First-principles data

KYbBr3 [Pm-3m], +1.5% biaxial strain in the (111) plane | ωB97X (remark: 4f levels left out) | theoretical lowest direct bandgap: 9.539 eV | ΔE vs. the undeformed cell: 1.580 meV/atom | average in-plane stress (tensile positive): 0.469 GPa
Co4NiAl3 [P4mm] | PBEsol+DMFT | largest persistent d-electron local moment in the paramagnet: 1.153 μB | largest instantaneous d-electron local moment: 1.710 μB | effective mass enhancement: 2.975
RbInMo2O8 [P-3m1] | HSE06+BSE | electron–hole binding energy of the lowest direct excitonic state: 2.472 eV | lowest dipole-allowed exciton energy: 3.977 eV | n at 589 nm including e–h interaction: 1.806
Ta4W3Ru [Pmmm] | r2SCAN meta-GGA | electronic density of states near the Fermi level (within about 0.4 eV): 0.474 states/eV per atom
ZnGe2O5 [P-1] | BLYP+D3(BJ) (remark: doubtful: it includes the strain energy of another functional's geometry) | ΔHf: -1.54 eV/atom
W2GaC [R3m], on the lattice of Nb2GaC | r2SCAN meta-GGA | avg. NN distance rNN: 2.329 Å | ⟨dNN⟩ (W site, 3-fold coordination): 2.155 Å
Ge2Sn3C3 [Pm], +1.5% uniaxial strain along [100], other dimensions held | TASK | electronic density of states near the Fermi level (within about 0.2 eV): 0.033 states/eV per atom
Ni3Se2 [Cmcm] | r2SCAN meta-GGA | volume per atom: 13.8 Å³ per atom; vs expt.: Ni3Se2 (R32): volume 15.22 Å³/atom (diffraction)